Simulation summary

Compound  Space group  System  experiment  Theory  Remark  Result
rhombohedral I12NiSc7  R-3, no. 148  neutral Sc interstitial (Sc_i), 40-atom cell  -  B1WC  -  maximum spin magnetic moment on a single atom 0.602 μ_B
rhombohedral AuFeO6Sr2  R-3, no. 148  -  -  HSEsol  not the ground state  maximum spin magnetic moment on a single atom 4.044 μ_B
Mg16O4AsS11  Cm  -  -  PBEsol+SOC  -  maximum spin magnetic moment on a single atom 0.319 μ_B; magnitude of the largest atomic orbital magnetic moment 0.040 μ_B
Hf4ZrS9Se  P3m1  neutral Hf interstitial, 60-atom cell  -  GGA-PBEsol  -  maximum spin magnetic moment on a single atom 0.000 μ_B
rhombohedral perovskite AlBiO3  -  Ta-on-Bi substitution (TaBi), 1 in 8  -  r²SCAN  doubtful: two programs disagree under PBEsol  maximum spin magnetic moment on a single atom 1.247 μ_B
orthorhombic EuH2  Pnma, no. 62  (001) surface, 13.8 Å film  -  BEEF-vdW  -  maximum spin magnetic moment on a single atom 6.652 μ_B
Cs4RuO4  -  (010) film, about 13 Å thick (on the ordered crystal's own axes)  -  GGA-PBEsol  -  maximum spin magnetic moment on a single atom 1.077 μ_B
cubic MgS8V4  F-43m, no. 216  (001) surface, 9.7 Å film  -  GGA-PBEsol  -  maximum spin magnetic moment on a single atom 1.449 μ_B
CsGdZnTe3  Cmcm  -  -  r²SCAN  -  maximum spin magnetic moment on a single atom 7.045 μ_B
orthorhombic ordered K0.6Na0.4I  Immm, no. 71  S-on-I substitution (SI) (next to 4 K and 2 Na), 1 in 15  -  GGA-PBEsol  doubtful: two programs disagree under PBEsol  maximum spin magnetic moment on a single atom 0.725 μ_B
orthorhombic EuI2  Pbca, no. 61  -  -  r²SCAN  -  maximum spin magnetic moment on a single atom 6.986 μ_B
rhombohedral F6RuTl  R-3m, no. 166  (11-20) surface, 3.8 Å film  -  HSE  -  maximum spin magnetic moment on a single atom 2.276 μ_B
ilmenite NiTiO3  R-3  -  ordered moment 2.25 μB (for Ni)  r²SCAN  not the ground state  maximum spin magnetic moment on a single atom 1.627 μ_B
1T-PtS2  P-3m1  Fe substituting for Pt, 5.56% Fe  -  r²SCAN0  -  maximum spin magnetic moment on a single atom 1.226 μ_B
rhombohedral P2S6V  R3, no. 146  -  -  TASK  -  maximum spin magnetic moment on a single atom 1.639 μ_B
tetragonal ClNdTe  P4/nmm, no. 129  (001) surface, 8.0 Å film  -  PBEsol+SOC  -  maximum spin magnetic moment on a single atom 2.992 μ_B; magnitude of the largest atomic orbital magnetic moment 1.937 μ_B
NiGeO3  R-3  (0001) surface, 13.6 Å film  -  HISS  -  maximum spin magnetic moment on a single atom 1.771 μ_B
hexagonal Gd2O2S  -  -  ordered moment 6.78 μB (powder, for Gd, 1.8 K, magnetisation plateau above 12 T)  HSE03  -  maximum spin magnetic moment on a single atom 6.932 μ_B
orthorhombic GdO4Sr2  Pbam, no. 55  (100) surface, 6.1 Å film  -  r²SCAN  -  maximum spin magnetic moment on a single atom 6.784 μ_B
orthorhombic MgNiO2  Pmmm, no. 47  -  -  GGA-PBEsol  -  maximum spin magnetic moment on a single atom 1.287 μ_B
triclinic AsNbO4  P-1, no. 2  neutral Nb on the As site (NbAs), 36-atom cell  -  r²SCAN+D3(BJ)  doubtful  maximum spin magnetic moment on a single atom 0.588 μ_B
wolframite NiO4W  -  -  ordered moment 2.25 μB (for Ni, by neutron diffraction, on a single crystal)  BEEF-vdW  not the ground state  maximum spin magnetic moment on a single atom 1.566 μ_B
tetragonal FeIn2Se4  I-42m, no. 121  -  -  MS-B86bl  -  maximum spin magnetic moment on a single atom 3.388 μ_B
H2CuSeO5  P-1  neutral F interstitial, 36-atom cell  -  GGA-PBEsol  -  maximum spin magnetic moment on a single atom 0.665 μ_B